- FeCoTe2 (space group Imm2), (100) surface, 3.9 Å film: SevenNet-l3i5 (machine-learned potential) γ_surf 0.2 J m-2
- rhombohedral KTiSe2(11-20) surface (space group R3m, No. 160), thickness t = 7.5 Å: DFT (PBEsol) (remark: doubtful) vacuum work function 2.3 eV
- rhombohedral ordered Mg0.75Cd0.25S (space group R3m, No. 160), copper-on-cadmium substitution, -1.5% biaxial strain in the (111) plane, 1/4 doping: HSE06 hybrid DFT (remark: doubtful) total magnetic moment per cell 1 μ_B
- trigonal RhRu2(10-10) surface (space group P-3m1, No. 164), thickness t = 11.7 Å: DFT (PBE) mean NN distance 2.612 Å, slab thickness between the outermost nuclei 10.58 Å, shortest interatomic distance d_min 2.566 Å
- hexagonal palladium(II) selenide(10-10) surface (space group P63/mmc, No. 194), thickness t = 6.6 Å: DFT (PBEsol) calculated electronic band gap 0.0 eV [experimental value: PdSe (B34, P42/m): band gap 0.2 eV (polycrystal, thermal gap, n-type)]
- Al2SeS, sheet: DFT (PBE) average in-plane Young's modulus of the sheet 73.32 N/m
- rhombohedral ordered InAl0.5Ga0.5O3 (space group R3, No. 146): PBE+D3(BJ) (remark: doubtful) hole effective mass m_h* harmonically averaged over directions 1.905 m_0
- monoclinic Te5Se (space group P2, No. 3): DFT (PBE) mean atomic volume 34 A^3/atom
- Li4RhH4 (space group I4/m), neutral Rh vacancy, 36-atom cell, from the pure elements: PET-OMat-S (machine-learned potential) formation energy 1.5 eV
- tetragonal ordered NaZn0.5Hg0.5As (space group P-4m2, No. 115): r²SCAN+SOC (remark: doubtful: it includes the strain energy of another functional's geometry) mixing energy relative to NaZnAs and NaHgAs in the P4/nmm structure 28.86 meV atom⁻¹
- hexagonal ordered Hf0.5Zr1.5NbN3 (space group P-6m2, No. 187): AM05 DOS within ~0.4 eV of E_F 0.355 states/eV per atom
- cubic ordered InAs0.75P0.25 (space group P-43m, No. 215), neutral antisite arsenic on the indium sublattice, 32-atom simulation cell, with respect to the elemental phases: SevenNet-0 (machine-learned potential) formation energy 1.0 eV
- Ge2CSi5 (space group Pm): r2SCAN meta-GGA DOS within ~0.4 eV of E_F 0.109 states/eV per atom
- rhombohedral ordered InP0.5As0.5(11-20) surface (space group R3m, No. 160), thickness t = 4.3 Å: DFT (PBE) calculated smallest direct gap 1.685 eV
- orthorhombic WIrO4 (space group Cmmm, No. 65): DFT (PBEsol) θ_D from the mean sound velocity 435.4 K
- Ba3In2O6 (space group I4/mmm): DFT (PBEsol) lattice parameter along the a axis 4.183 Å, unit-cell parameter c 21.52 Å, mass density 6.505 g/cm3, mean NN distance 2.243 Å, shortest interatomic distance d_min 2.073 Å [experimental value: a = 4.192, c = 21.689 Å (diffraction)]
- tetragonal CoCu2 (space group I4/mmm, No. 139): EAM (force field) Hill shear modulus 56.49 GPa, Hill-averaged Young's modulus 147.8 GPa, elastic constant C11 234.5 GPa, elastic constant C12 50.98 GPa, elastic constant C13 106.3 GPa, elastic constant C33 162.4 GPa
- Mo2S3Se (space group C2/m), sheet, 2 layers: DFT-LDA electron affinity (EA) 4.5 eV
- Mg6Zn2Te7Se (space group Imm2): r2SCAN meta-GGA mean bond length at the Se site for 6-fold coordination 2.973 Å
- Pt4SSe7, neutral Pt vacancy (site 3 of 3) in a sheet, 24-atom cell: DFT (PBE) separation of the outermost nuclei along the surface normal 3.637 Å, mean outward relaxation of the nearest neighbours around the defect -0.095 Å, displacement d_max of the most displaced host atom 0.680 Å
- Co3RuSi8 (space group Pm-3m): GFN1-xTB (tight binding) mean atomic volume 14 A^3/atom
- ZrPI, neutral zirconium vacancy in a sheet, periodic cell with 36 atoms: PBE0@PBE calculated energy gap between occupied and unoccupied states 1.367 eV
- monoclinic ordered Ti0.6Zr0.4N (space group C2/m, No. 12): DFT (PBEsol) mean atomic volume 10 A^3/atom
- rhombohedral bismuth sodium titanate (space group R3, No. 146), neutral titanium vacancy (6-fold site), 30-atom simulation cell, with respect to the elemental phases: MACE-MPA-0 (machine-learned potential) (remark: doubtful) formation energy 12.2 eV